First-principles data

At the vdW-DF2 level, Cr3B4 (Immm) shows a net magnetization of 0.00 μB/atom.
According to LAK, CdI2-type TiCl2 (P-3m1) (remark: it relaxed far from the starting structure; in its own antiferromagnetic order) has a net magnetization of 0.00 μB/atom.
As measured, CrSb2 (I4/mcm) has a saturation moment per atom of 0.4 μB (saturation moment). According to B3LYP, marcasite-type CrSb2 (remark: in its own antiferromagnetic order) has a net magnetization of 0.00 μB/atom.
When LuFeO3 (Pnma) is measured, the saturation moment per atom is 0.0108 μB (orthoferrite, in a saturating field, weak ferromagnetic moment of canted antiferromagnet). According to r2SCANh, orthorhombic LuFeO3 (remark: in its own antiferromagnetic order) has a net magnetization of 0.00 μB/atom.
At the vdW-DF-cx level, Ir3Ge7-type Mo3Sb7 shows a net magnetization of 0.00 μB/atom.
At the BLYP level, C14 Laves phase TiCr2 shows a net magnetization of 0.00 μB/atom.
According to r2SCAN, cubic La3Se4 (I-43d, No. 220) has a net magnetization of 0.00 μB/atom.
At the LAK level, monazite EuPO4 shows a net magnetization of 1.00 μB/atom.
In the lab, GdPd3 (Pm-3m) shows a saturation moment per atom of 1.75 μB (cubic AuCu3 type, 1.8 K, isothermal magnetisation). At the r2SCAN+D4 level, cubic GdPd3 (Pm-3m, No. 221) (remark: in its own antiferromagnetic order) shows a net magnetization of 0.00 μB/atom.
According to RPBE, hexagonal Yb2Ni12P7 (P-6, No. 174) has a net magnetization of 0.00 μB/atom.
As measured, LaFeO3 (Pnma) has a saturation moment per atom of 0.0088 μB (orthorhombic perovskite, single crystal, in a saturating field, weak ferromagnetic moment of canted antiferromagnet, bulk). According to vdW-DF2, orthorhombic LaFeO3 (Pnma, No. 62) (remark: in its own antiferromagnetic order) has a net magnetization of 0.00 μB/atom.
According to rev-vdW-DF2, Gd3Ga5O12 (Ia-3d) (remark: in its own antiferromagnetic order) has a net magnetization of 0.00 μB/atom.
According to HSE06+D3, magnesiochromite (MgCr2O4) (remark: in its own antiferromagnetic order) has a net magnetization of 0.00 μB/atom.
According to MS2, cubic CeB6 (Pm-3m, No. 221) (remark: in its own antiferromagnetic order) has a net magnetization of 0.00 μB/atom.
According to PBE+D3, GdVO4 (I41/amd) (remark: in its own antiferromagnetic order) has a net magnetization of 0.00 μB/atom.
At the HSEsol level, half-Heusler TiNiSb (remark: in its own antiferromagnetic order) shows a net magnetization of 0.00 μB/atom.
According to HSE06+D3, double perovskite Cs2NaFeCl6 (remark: in its own antiferromagnetic order) has a net magnetization of 0.00 μB/atom.
At the rev-vdW-DF2 level, kagome-staircase Ni3V2O8 (remark: in its own antiferromagnetic order) shows a net magnetization of 0.00 μB/atom.
At the B3LYP level, chalcanthite (CuSO4·5H2O) shows a net magnetization of 0.05 μB/atom.
As measured, FeNi3 (Pm-3m) has a saturation moment per atom of 1.2 μB (Cu3Au type, ordered, approximate). At the PBEsol level, L12 FeNi3 (Pm-3m) shows a net magnetization of 1.19 μB/atom.
At the B3LYP level, calcite-type MnCO3 (remark: in its own antiferromagnetic order) shows a net magnetization of 0.00 μB/atom.
According to HSEsol, orthorhombic TiOCl (Pmmn, No. 59) (remark: in its own antiferromagnetic order) has a net magnetization of 0.00 μB/atom.
Experimentally, Co2VGa (Fm-3m) has a saturation moment per atom of 0.487 μB (L2_1). According to RPBE, Heusler Co2VGa has a net magnetization of 0.50 μB/atom.
At the r2SCAN level, orthorhombic Co2Si (Pnma, No. 62) shows a net magnetization of 0.51 μB/atom.
At the PBEsol level, GdScO3 (Pnma) (remark: in its own antiferromagnetic order) shows a net magnetization of 0.00 μB/atom.
According to OFR2, B2 RuAl (Pm-3m) has a net magnetization of 0.00 μB/atom.
At the revTPSS level, half-Heusler NbFeSb shows a net magnetization of 0.00 μB/atom.
At the rVV10 level, La5Si3 (I4/mcm) shows a net magnetization of 0.00 μB/atom.
At the r2SCAN+D3 level, Eu3S4 (I-43d) shows a net magnetization of 2.71 μB/atom.
According to vdW-DF-cx, pyrophanite (MnTiO3) (R-3) (remark: in its own antiferromagnetic order) has a net magnetization of 0.00 μB/atom.
According to B3LYP, hexagonal Ti5Ge3 (P63/mcm, No. 193) has a net magnetization of 0.00 μB/atom.
According to PBE+D3, orthorhombic NiSO4 (Cmcm, No. 63) (remark: D3 may have made this false; in its own antiferromagnetic order) has a net magnetization of 0.00 μB/atom.